| compound | space group | case | method | result | experiment |
|---|---|---|---|---|---|
| CdCsMg | P-43m | - | r²SCAN | crystal density 3.11 g/cm3; cohesion energy 0.93 eV atom⁻¹; DOS at the Fermi level 0.609 per eV per atom | - |
| Dion–Jacobson layered perovskite rubidium calcium tantalate | - | - | PBE | magnetic moment per atom 0.00 μB/atom | - |
| Ca<sub>5</sub>Te<sub>11</sub>Y<sub>4</sub> | R-3m | - | r²SCAN+rVV10 | crystal density 4.89 g/cm3; formation energy with respect to competing phases 38 meV per atom; cohesion energy 4.57 eV atom⁻¹ | - |
| MnMoO<sub>6</sub>Te | P2<sub>1</sub>2<sub>1</sub>2 | - | r²SCAN+U+rVV10 | band-edge d-orbital character (lesser of donor at the valence edge and acceptor at the conduction edge) 48 % | - |
| Li<sub>5</sub>O<sub>8</sub>V<sub>3</sub> | C2/m | - | r²SCAN+U | maximum on-site magnetic moment 1.33 μB; magnetization 0.00 T; ferromagnetic stabilization energy relative to the lowest competing magnetic order -16 meV per magnetic atom | - |
| WB<sub>5</sub> (tungsten pentaboride) | P-6m2 | - | r²SCAN | crystal density 8.02 g/cm3; cohesion energy 6.66 eV atom⁻¹; DOS at the Fermi level 0.166 per eV per atom | - |
| Hg2GeSe4 | I-4 | - | HSEsol | theoretical E<sub>g</sub>^dir 1.21 eV; crystal density 7.20 g/cm3; formation energy with respect to competing phases -15 meV per atom | band gap = 1.17 eV (powder, UV-vis diffuse reflectance), density = 7.241 g/cm³ (low-temperature tetragonal, 150 K, calculated from lattice parameters, X-ray) |
| Li5BiO5 | C2/m | - | r²SCANh | theoretical VBM–CBM gap 3.02 eV | - |
| N<sub>2</sub>Te<sub>3</sub>Th<sub>2</sub> | Immm | - | r²SCAN+rVV10 | crystal density 8.07 g/cm3; formation energy with respect to competing phases 76 meV per atom; cohesion energy 5.72 eV atom⁻¹ | - |
| CrKS<sub>4</sub>Sn | P2<sub>1</sub>/m | - | r²SCAN+rVV10 | crystal density 3.31 g/cm3; formation energy with respect to competing phases -41 meV per atom; cohesion energy 3.95 eV atom⁻¹ | CrKS4Sn (trigonal): density = 3.06 g/cm³ (115 K, calculated from X-ray cell) |
| LaPd3Ge2 | P6/mmm | - | r²SCAN | E<sub>f</sub> -0.67 eV atom⁻¹ | - |
| B<sub>2</sub>IrOsTa<sub>3</sub> | Amm2 | - | PBE | volume 13.2 A^3/atom | - |
| LaMn<sub>2</sub>Ni<sub>3</sub> | P6/mmm | - | r²SCAN | maximum on-site magnetic moment 3.56 μB; magnetization 1.05 T; absolute value of the spin polarization at E<sub>F</sub> 31 %; ferromagnetic stabilization energy relative to the lowest competing magnetic order 32 meV per magnetic atom | - |
| BiCd | R-3m | - | r²SCAN | volume 36.4 A^3/atom | - |
| LiNdSeS | R3m | (10-14) surface | r²SCAN | E<sub>surf</sub> 0.45 J m⁻² | - |
| Br<sub>3</sub>GeTl | R3m | - | HSE06 | theoretical VBM–CBM gap 1.27 eV | - |